First-principles data

According to r2SCAN meta-GGA, the neutral Ag self-interstitial (Ag$_\text{i}$) in Ba$_2$Ag$_4$BiAs$_3$ in P-4m2 (30-atom supercell, elemental reference states) has a defect formation energy of 1.3 eV.
According to DFT-LDA, a neutral vacant vanadium site (Va$_\text{V}$) (site 1 of 3) in V$_5$Mn$_6$Al in Immm (24-atom supercell, elemental reference states) (remark: doubtful: it includes the strain energy of another functional's geometry) has a defect formation energy of 4.5 eV.
At the r2SCAN meta-GGA level, ZnCd$_4$Se$_2$S$_3$ in C2 shows an atomic volume of 25 Å^3/atom.
According to r2SCAN meta-GGA, RhGaO$_4$ in I4$_1$md has an E$_{form}$ of -1.2 eV per atom.
According to vdW-DF-cx, a thin (10-10)-oriented layer of Co$_3$AuSn$_2$ (ca. 11 Å thick, in the ordered crystal's own setting, outermost Sn sites occupied by Bi) has a vacuum work function of 4.3 eV.
At the DFT (PBEsol) level, Zr4CoPd in P4/mcc shows an atomic volume of 19 Å^3/atom.
At the HSE06 hybrid DFT level, Cu substituting for Te (site 4 of 5) in In7Te10 in R32 (1 in 20) shows a calculated widest band gap in the vicinity of the Fermi level of 0.692 eV and a calculated HOMO-LUMO gap of 0.000 eV.
According to mBEEF, a (10-10) slab of YPd$_2$Sn in P6$_3$/mmc (thickness t = 11.8 Å) (remark: doubtful: it includes the strain energy of another functional's geometry) has a surface energy σ of 1.4 J m-2.
According to PET-OMat-S (machine-learned potential), Ge substituting for P (GeP) (next to 6 Nb) in Ta$_3$Nb$_5$As$_3$P$_5$ in P1 (1 of 10 replaced) has a substitution energy E$_{sub}$ of 1.7 eV.
At the DFT (PBEsol) level, Fe3Al2 in Fdd2 shows an E$_{form}$ of -0.2 eV per atom.
At the DFT (PBEsol) level, HfGeTe in P4/nmm shows an atomic volume of 21 Å^3/atom. Measurements on it find a volume of 21.22 Å³/atom (diffraction).
According to rVV10, a nanosheet of Ge$_3$As$_2$P in C2/m (1 ML) has an electron affinity of 4.1 eV.
At the DFT (PBEsol) level, a (110) slab of Hf$_5$Pd$_3$ in P4/mmm (thickness t = 4.6 Å) shows a surface energy σ of 1.9 J m-2.
According to DFT (PBEsol), a (010) slab of Mg$_3$Zn$_3$Ga$_2$ in Cmcm (thickness t = 10.2 Å) has a density of states N(E) averaged over approximately E$_F$ ± 0.2 eV of 0.339 states/eV per atom.
According to rev-vdW-DF2, V substituting for Mo (site 2 of 2) in a sheet of Nb2WMo2S10 (1 in 4) has a calculated widest band gap in the vicinity of the Fermi level of 0.989 eV and a calculated HOMO-LUMO gap of 0.000 eV.
According to r2SCAN meta-GGA, Ni substituting for Pt (NiPt) in Sr$_5$Pt$_2$Sn in Fmmm (1 of 8 replaced) has a substitution energy E$_{sub}$ of 2.3 eV.